r2SCAN+U predicts that rhombohedral MgIn2GeO6 in R3 has a ρ_calc of 6.38 g cm⁻³. DFT (r2SCAN) gives monoclinic LaYIrO5 in C2/m a ρ_calc of 7.19 g cm⁻³, an energy above the convex hull of competing phases of 57 meV atom⁻¹, a cohesive energy per atom of 6.37 eV per atom and a DOS(EF) of 0.07 per eV per atom. DFT (r2SCAN) gives tetragonal Na2HgSn in P4/nmm a formation energy of -0.20 eV per atom. r2SCAN+U predicts that orthorhombic Cu3GeSi2O9 in Pmma has a shear modulus of elasticity of 29 GPa and an elastic modulus of 73 GPa. DFT (r2SCAN) gives orthorhombic La2ScNiPt2C4 in Cmcm a V/N of 15.8 Å³/atom. DFT (r2SCAN) gives triclinic Cu4HfO4 in P-1 a formation energy of -1.51 eV per atom. DFT (r2SCAN) gives orthorhombic BaLu2S4 in Pnma a V/N of 24.6 Å³/atom. Experimentally, it has a volume of 24.44 Å³/atom (293 K, diffraction). HSE06, with r2SCAN's spin-orbit correction predicts that orthorhombic In12P10S3 in Cmc2_1 has a calculated bandgap of the PV cell absorber of 1.64 eV. r2SCAN+rVV10 gives monoclinic Y3CuAs2O2 in C2/m a formation energy of -2.27 eV per atom. DFT (LDA) gives monoclinic Y3FeNi in C2/m a ρ_calc of 6.08 g cm⁻³, an energy above the convex hull of competing phases of 55 meV atom⁻¹ and a DOS(EF) of 1.12 per eV per atom. DFT (r2SCAN) gives a (01-12)-oriented surface of rhombohedral Nb2VMn3 in R-3m a surface formation energy of 2.67 J m⁻². the RPA on the volume (on PBEsol's orbitals) predicts that rhombohedral Na2CoAlO4 in R-3m has an equilibrium volume V0 within the random phase approximation (RPA) of 9.50 Å³/atom. r2SCAN+rVV10 gives monoclinic Ag2TaSbO6 in P2_1 a V/N of 13.6 Å³/atom. DFT (r2SCAN) gives trigonal RbSr2AsI2 in P3 a ρ_calc of 3.86 g cm⁻³, an energy above the convex hull of competing phases of 29 meV atom⁻¹ and a cohesive energy per atom of 3.30 eV per atom. r2SCAN+rVV10 predicts that BeSi2Sb2 in C2/c has a V/N of 23.3 Å³/atom. DFT (r2SCAN) gives monoclinic YSbO4 in P2/c a ρ_calc of 6.02 g cm⁻³ and a cohesive energy per atom of 5.61 eV per atom. r2SCAN+rVV10 predicts that monoclinic Mn2InCrS6 in C2/c has a calculated bandgap energy of 0.00 eV. r2SCAN+U gives monoclinic Cu4FeTiO6 in Cm a compression modulus of 118 GPa. DFT (r2SCAN) gives orthorhombic dichromium phosphide in Pnma a V/N of 12.8 Å³/atom. When Cr2P (Imm2) is measured, the volume is 12.10 Å³/atom (diffraction). DFT (r2SCAN) gives Ba23Ca17O40 in #143 (spin polarisation off) a calculated bandgap energy of 2.09 eV. r2SCAN+rVV10 gives triclinic AsTeO4Br in P-1 a ρ_calc of 4.87 g cm⁻³, an energy above the convex hull of competing phases of 78 meV atom⁻¹ and a cohesive energy per atom of 3.63 eV per atom. DFT (r2SCAN) predicts that orthorhombic Ti4BN2 in Cmcm has a shear modulus of elasticity of 147 GPa and an elastic modulus of 365 GPa. r2SCAN+rVV10 gives tetragonal CuAlSnF7 in P4/nmm a V/N of 15.7 Å³/atom. DFT (r2SCAN) predicts that D019 Fe3Sn has a maximum local magnetic moment of 2.78 μ_B, a volume magnetization μ0M of 1.64 T, a magnitude of the spin polarization at the Fermi level of 31 % and an energy advantage of parallel spin alignment over the best alternative arrangement of 49 meV per magnetic atom. In experiments on it, the ordered moment is 2.27 μB (D0_19, for Fe, 77 K) and the saturation magnetisation is 1.48 T (300 K). DFT (r2SCAN) gives cubic Y4RuPt6Ge6 in Im-3m a formation energy of -1.00 eV per atom. OFR2 gives VMn3 in Immm a V/N of 11.1 Å³/atom. DFT (r2SCAN) predicts that YMgCo2 in P2/m has a V/N of 18.4 Å³/atom. r2SCAN+U predicts that monoclinic HfTi2O5 in C2/m has a total magnetic moment per atom of 0.00 μB/atom. r2SCAN+DMFT on the frontier bands at 600 K predicts that orthorhombic CsVF5 in Pnma (bands: r2scan, kelvin: 600) has an instantaneous local moment √⟨m_z²⟩ from DMFT for the frontier bands of 1 μ_B. DFT (r2SCAN) gives orthorhombic Y4BiO4I in Cmmm a total magnetic moment per atom of 0.00 μB/atom. r2SCAN+rVV10 predicts that the (100) surface of MoOCl2 in C2/m has a WF of 4.99 eV. r2SCAN+rVV10 predicts that a (130)-oriented surface of tetragonal chromium thiochloride in I4_1/a has a surface formation energy of 0.71 J m⁻².